hcp Ru (P63/mmc), (0001) surface, 17.0 Å film | DFT-PBE | computed band gap: 0.0 eV [experiment: bulk Ru (P63/mmc): band gap = 0 eV (a metal, no gap)]
SnPbFeTaO6 (F-43m) | DFT-r2SCAN (remark: not the ground state; doubtful: it includes the strain energy of another functional's geometry) | enthalpy of formation: -1.9 eV per atom
TiO2(B), (110)-oriented surface, 3.6-Å-thick slab | DFT-PBEsol | specific surface energy: 0.6 J/m² [experiment: TiO2 (rutile, P42/mnm): mean surface energy = 2.2 J/m² (anhydrous surface)]
Cd2SeTe (P3m1), (11-20)-oriented surface, 6.7-Å-thick slab | HSE06@PBE | E_vac − E_CBM: 3.6 eV
In4P3As (Amm2), neutral phosphorus antisite on the arsenic site (PAs), 32-atom cell, chemical potentials of the pure elements | MACE-MPA-0 (machine-learned potential) | ΔEf: 0.0 eV
MgZnSi2O6 (C2/c) | DFT-PBEsol | average ε∞: 3.046 | mean long-wavelength refractive index: 1.745
Mg3H2Cl4, (100) film, about 7 Å thick (on the ordered crystal's own axes), with F for the outermost Cl | DFT-PBEsol | E_vac − E_CBM: 2.0 eV
TiSi3O8 (P3m1) | HSEsol | computed band gap: 6.0 eV
ScAgGe (P-62m), (10-10) surface, 9.8 Å film | DFT-PBE | electron work function: 4.1 eV
Ni2AgSn (Fm-3m) | optB88-vdW | density of states within about 0.2 eV of the Fermi energy: 0.546 states/eV per atom | mean carrier speed at the Fermi energy: 6.337 10⁵ m/s
Si3H (P-3m1) | PET-MAD-S 1.6 (machine-learned potential) (remark: doubtful: it includes the strain energy of another functional's geometry) | enthalpy of formation: 0.0 eV per atom
Tl3AsSe3 (R3m), (11-20)-oriented surface, 9.8-Å-thick slab | HSE06@PBE | ionization energy: 5.0 eV